DFT results

Within rev-vdW-DF2, Ti2S3Se (space group P3m1) is found to have a theoretical energy band gap of 0.00 eV.

SbI3Cl8 (space group P-1) (+1% uniaxial strain along [100]) was studied in r2SCAN+D3(BJ)-ATM, where its V/N equals 32.2 Å³/atom. In the lab, unstrained SbI3Cl8 (P-1) shows a volume of 31.29 Å³/atom (diffraction).

LaBiIn2O6 (space group P-3m1) (-0.8% biaxial strain in the (0001) plane) was studied in PBEsol, where its V/N equals 15.2 Å³/atom.

Within PET-OMat-S (machine-learned potential), the Hf-Zr-Ni compound HfZrNi₆ (space group P-6m2) (uniaxial [11-20] strain of +3%) is found to have an E_strained − E_unstrained of 6.565 meV/atom and an applied uniaxial stress (σ > 0 for tension) of 5.103 GPa.

ScBN₂ (space group Cm) (at the lattice parameters of AlBN₂) was studied in rev-vdW-DF2, where its average nearest-neighbor distance equals 1.670 angstrom and its average distance from the Sc site to its first coordination shell equals 2.137 angstrom.

Within r2SCAN, Hg₂Ge₂N₃Cl₃ (space group R3) is found to have a V/N of 17.3 Å³/atom.

Within PBEsol, the strontium calcium fluoride SrCaF₄ (space group R-3m) is found to have a unit cell dimension a of 3.966 angstrom, a unit cell dimension c of 19.35 angstrom, a D_calc of 3.849 g/cm3 and an average nearest-neighbor distance of 2.378 angstrom.

Within LDA, Th2ZnN3 (space group Immm) is found to have a V/N of 14.3 Å³/atom.